the zinc titanium nitride ZnTi₅N₆ (C2/m) was studied in HSE06 hybrid DFT, where its theoretical bandgap energy equals 0.00 eV.
alpha-cristobalite silica (P4₁2₁2) was studied in HSE06 hybrid DFT, where its theoretical bandgap energy equals 7.63 eV. In experiments on SiO2 (quartz, P3121), the band gap is 9.0 eV (approximate).
zircon-type hafnium silicate was studied in an optimally tuned hybrid with spin-orbit coupling, where its theoretical bandgap energy equals 8.55 eV. Experiment gives HfSiO4 (amorphous) a band gap of 6.0 eV.
the rubidium silver bismuth oxide RbAgBi₂O₄ (C2/m) was studied in HSE06 hybrid DFT, where its theoretical bandgap energy equals 2.90 eV.
the calcium aluminum rhodium oxide Ca₃Al₈RhO₁₆ (Cm) was studied in r2SCAN meta-GGA, where its theoretical bandgap energy equals 1.78 eV.
Within HSE06 hybrid DFT, the calcium tungsten oxide Ca₂WO₅ (P2₁/c) is found to have a theoretical bandgap energy of 4.24 eV.
yttria (Y₂O₃) (R3̄) was studied in HSE06 hybrid DFT, where its theoretical bandgap energy equals 5.74 eV. In experiments on Y2O3 (Ia-3), the band gap is 5.6 eV (approximate value).
ZrAsTe (P4/nmm) was studied in HSE06 hybrid DFT, where its theoretical bandgap energy equals 0.00 eV.
Within HSE06 hybrid DFT, the copper cadmium gallium sulfide CuCdGaS₃ (P4̄) is found to have a theoretical bandgap energy of 1.82 eV.
Within rev-vdW-DF2, CdAlSbTe (Pmn2₁) is found to have a theoretical bandgap energy of 0.86 eV.
Within HSE06 hybrid DFT, Ca2PtO4 (P-62m) is found to have a theoretical bandgap energy of 2.93 eV.
β-germanium disulfide (P2₁/c) was studied in DD-r2SCANH with spin-orbit coupling, where its theoretical bandgap energy equals 4.19 eV. When GeS2 (phase not stated) is measured, the band gap is 3.4 eV.
Cu4ZrTe4 (I-42m) was studied in HSE06 hybrid DFT, where its theoretical bandgap energy equals 1.94 eV.
Within r2SCAN+rVV10, columbite-type tin dioxide is found to have a theoretical bandgap energy of 2.13 eV. Measurements on SnO2 (Pbcn) find a band gap of 3.74 eV (film, optical transmission).
the gallium rhodium titanium fluoride Ga₇Rh₈TiF₄₈ (R3̄) was studied in r2SCAN0, where its theoretical bandgap energy equals 3.15 eV.
the barium strontium titanium oxide BaSr₃Ti₄O₁₂ (P4/mmm) was studied in HSE06 hybrid DFT, where its theoretical bandgap energy equals 3.29 eV. Measurements on Ba0.25Sr0.75TiO3 (alloy, Pm-3m) find a band gap of 3.4 eV (film, UV-vis spectrophotometry).
Within HSE06 hybrid DFT, Bi₃Cu₄ScW₈O₃₂ (P1̄) is found to have a theoretical bandgap energy of 2.46 eV.
Ag2CdSiS4 (Pc) was studied in HSE06 hybrid DFT, where its theoretical bandgap energy equals 2.59 eV. In the lab, Ag2CdSiS4 (Pmn21) shows a band gap of 2.56 eV (powder, diffuse reflectance).
Within HSE06 hybrid DFT, iron diarsenide (FeAs₂) (Pnnm) is found to have a theoretical bandgap energy of 1.31 eV. Experiment gives it a band gap of 0.2 eV (marcasite).
NiAl₂ intermetallic (I4/mmm) was studied in r2SCAN meta-GGA, where its theoretical bandgap energy equals 0.00 eV.
the molybdenum aluminum carbide Mo₃Al₂C (P4₁32) was studied in DFT-LDA, where its theoretical bandgap energy equals 0.00 eV. Experimentally, Mo3Al2C (P4132) has a band gap of 0 eV (a metal, no gap).
the potassium gold telluride K₃AuTe (Cmcm) was studied in G0W0 with spin-orbit coupling, where its theoretical bandgap energy equals 3.08 eV.
Within r2SCAN meta-GGA, the strontium bismuth sulfide Sr₂Bi₂S₅ (P3̄m1) is found to have a theoretical bandgap energy of 1.61 eV.
Within r2SCAN+rVV10, alpha-aluminum arsenate is found to have a theoretical bandgap energy of 5.00 eV.
SrBiO3 (P21/c) was studied in DD-r2SCANH with spin-orbit coupling, where its theoretical bandgap energy equals 1.55 eV.
the indium gallium nitride InGaN₂ (Pmc2₁) was studied in DD-r2SCANH with spin-orbit coupling, where its theoretical bandgap energy equals 1.79 eV. Measurements on In0.5Ga0.5N (alloy, wurtzite, P63mc) find a band gap of 1.75 eV (film, 295 K, optical absorption).
the magnesium zinc sulfide Mg₄ZnS₅ (I4̄m2) was studied in HSE06 hybrid DFT, where its theoretical bandgap energy equals 4.15 eV.
LaYO₂(O₂) (Cm) was studied in HSE06 hybrid DFT, where its theoretical bandgap energy equals 5.55 eV.
Within HSE06+D3, Mg₄Te₃Se (Pmm2) is found to have a theoretical bandgap energy of 2.98 eV.
Within r2SCAN+rVV10, the niobium beryllium antimonide Nb₅Be₂Sb (I4/mcm) is found to have a theoretical bandgap energy of 0.00 eV.
Within DD-RSH-CAM with spin-orbit coupling, the magnesium zinc sulfide Mg₂ZnS₃ (Cc) is found to have a theoretical bandgap energy of 5.06 eV.
TiFe15P64 (C2) was studied in HSE06 hybrid DFT, where its theoretical bandgap energy equals 1.17 eV.